Simulation summary

(11-20) tungsten phosphide surface (space group P-6m2), film thickness 9.6 Å by GGA-PBEsol => work function 4.79 eV
VSe, (11-20) film, about 7 Å thick, with S for the outermost Se by r2SCAN meta-GGA (remark: doubtful) => work function 4.29 eV
(010) Ni₂SiGe surface (space group Pmc2₁), film thickness 5.6 Å by GGA-PBE => work function 4.11 eV
(0001) 4H-copper surface, film thickness 14.7 Å by GGA-PBE => work function 4.77 eV; vs experiment: Cu (fcc, Fm-3m): work function = 4.4 eV (polycrystal)
PtNiSi (space group F-43m), (110) surface, 7.8 Å film by DFT-LDA => work function 5.16 eV
(110) Li₂CuGe surface (space group F-43m), film thickness 6.4 Å by GGA-PBE => work function 3.88 eV
TaNb (space group Cmmm), (010) surface, 13.9 Å film by GGA-PBEsol => work function 4.72 eV
SrCu2Sb2 (space group P4/nmm), (100) surface, 9.0 Å film by GGA-PBEsol => work function 4.06 eV
(10-10) ZrNbC₂ surface (space group R-3m), film thickness 3.7 Å by GGA-PBEsol => work function 3.21 eV
(110) Ta₂GaAl surface (space group Pmmm), film thickness 11.6 Å by GGA-PBE => work function 4.59 eV
(100) Nb₃B₂ surface (space group P4/mbm), film thickness 6.2 Å by r²SCAN+rVV10 => work function 3.95 eV; vs experiment: Nb3B2 (P4/mbm): work function = 3.37 eV (298 K)
2H-tantalum disulfide, 2D sheet, 2 monolayers by MS2 => work function 6.10 eV; vs experiment: TaS2 (P63/mmc): work function = 5.6 eV
(110) KHg₂ surface (space group Imma), film thickness 6.5 Å by r2SCAN meta-GGA (remark: doubtful) => work function 2.69 eV
(001) Mg₃Ru₂ surface (space group P4₁32), film thickness 5.2 Å by GGA-PBE => work function 3.90 eV
RuGe (space group Pm-3m), (110) surface, 8.5 Å film by GGA-PBEsol => work function 4.84 eV
(001) palladium diselenide surface (space group Pa-3), film thickness 6.2 Å by GGA-PBEsol => work function 5.05 eV; vs experiment: PdSe2 (puckered pentagonal layered, Pbca): work function = 4.88 eV (film, 20 layers, Kelvin probe force microscopy)
ZrTeSe, 2D sheet by GGA-PBEsol => work function 5.05 eV
(11-20) copper indium oxide surface (space group P3m1), film thickness 5.1 Å by r²SCAN+SOC => work function 4.67 eV
Te (space group P3121), (0001) surface, 10.0 Å film by DFT-LDA => work function 4.63 eV; vs experiment: Te (P3121): work function = 4.8 eV (photoelectric)
(100) ZrTa₂ surface (space group I4/mmm), film thickness 5.0 Å by WC => work function 3.04 eV
Cd2P3I (space group C2/c), (001) surface, 14.7 Å film by SCAN => work function 5.03 eV
Bi₃Se₄, 2D sheet by DFT-LDA => work function 4.74 eV
TaNbP2 (space group Imm2), (100) surface, 8.3 Å film by GGA-PBEsol => work function 4.67 eV
(11-20) PtAgCu₃ surface (space group R3m), film thickness 4.1 Å by GGA-PBE => work function 4.62 eV